With r²SCAN+rVV10, we obtain for WO2Br2 in Cc a hole mass (along c) of 0.59 m_e, a hole mass (normal to the bc plane) of 1.5 m_e and a hole mass (along b) of 12 m_e.
With r²SCAN, we obtain for orthorhombic V12RuGe3 in Pmmm a colour CIELAB (L*) of 83, a colour CIELAB (a*) of 0.00, a colour CIELAB (b*) of 3 and a colour CIELAB (C*) of 3.
Calculations on tetragonal Zr2TiAl in P4/mmm with r²SCAN yield an elastic constant (C11) of 130 GPa, an elastic constant (C12) of 55.7 GPa, an elastic constant (C13) of 90.3 GPa, an elastic constant (C33) of 138 GPa, an elastic constant (C44) of 83.1 GPa and an elastic constant (C66) of 56.5 GPa.
With r²SCAN+U, we obtain for monoclinic Cu3Fe2(SeO3)6 in P21/c a volume of 13.5 Å³/atom. In the lab, it shows a volume of 13.24 Å³/atom (293 K, diffraction).
Calculations on rhombohedral Mg2CdBr6·12H2O in R-3 with r²SCAN+rVV10 yield a computed band gap of 4.19 eV.
Calculations on Y2CuS4 in P21/m with r²SCAN yield a colour CIELAB (L*) of 56, a colour CIELAB (a*) of 2, a colour CIELAB (b*) of -3 and a colour CIELAB (C*) of 3.
Calculations on orthorhombic Ba2MgBiAs in Cmc21 with r²SCAN+rVV10 yield an electrons per atom (filled shells, As 4s) of 1.8, a band centre from the valence band top (filled shells, As 4s) of -9.77 eV, an electrons per atom (filled shells, As 4p) of 4.9 and a band centre from the valence band top (filled shells, As 4p) of -1.74 eV.
Calculations on trigonal Co2PaO6 in P-31m with r²SCAN+U yield an electron effective mass of 12.00 m_e.